First-principles data

GGA-PBEsol gives FeCo2PdNi4 (P-4m2) an average volume per atom of 11.1 A^3/atom.

GGA-PBE gives rutile VO2 (P42/mnm) an average volume per atom of 10.0 A^3/atom. In the lab, it shows a volume of 9.77 Å³/atom (diffraction).

MACE-MPA-0+D3(BJ) (machine-learned potential) predicts that NbLiO3 (Pna21) (-1.2% biaxial strain in the (001) plane) has an E(ε) − E(0) of 1.870 meV per atom and a mean in-plane stress (negative in compression) of -2.324 GPa.

GGA-PBEsol predicts that ordered PbZr0.5Ti0.5O3 (I4mm) (+1% biaxial strain in the (001) plane) has an average volume per atom of 13.4 A^3/atom.

PET-OMat-S (machine-learned potential) gives B2NP (R3m) a ΔH_f of -0.31 eV/atom.

GGA-PBE predicts that CdZnSeTe (P3m1) (+2.25% biaxial strain in the (11-20) plane) has a calculated band gap of 0.42 eV.

r²SCAN predicts that an isolated sheet of BiSbI6 (-2% uniaxial strain along a shortest lattice vector) has a calculated band gap of 2.57 eV.

GGA-PBE gives InGaSSe (P-3m1) (+1.2% biaxial strain in the (0001) plane) a calculated band gap of 0.42 eV.

PET-OMAD-S (machine-learned potential) gives SnHfPb2O6 (Pmm2) (-0.8% uniaxial strain along [100]) an average volume per atom of 13.8 A^3/atom.

GGA-PBEsol gives CoSe (P63/mmc) (+1.5% uniaxial strain along [0001], other dimensions held) a ⟨d_NN⟩ of 2.428 Å, a minimum first-shell distance around Co of 2.428 Å and a maximum distance from Co to its first-shell neighbors of 2.596 Å.

r²SCAN predicts that Ta5W2C7 (R-3m) has a unit-cell parameter a of 3.137 Å, a unit cell dimension c of 53.73 Å, a density ρ of 14.76 g/cm3, a ⟨d_NN⟩ of 2.205 Å, a minimum first-shell distance around C of 2.161 Å and a maximum distance from C to its first-shell neighbors of 2.241 Å.

r²SCAN predicts that MgSrF4 (P4/mmm) has an average volume per atom of 13.0 A^3/atom. As measured, MgSrF4 (P21) has a volume of 13.20 Å³/atom (150 K, diffraction).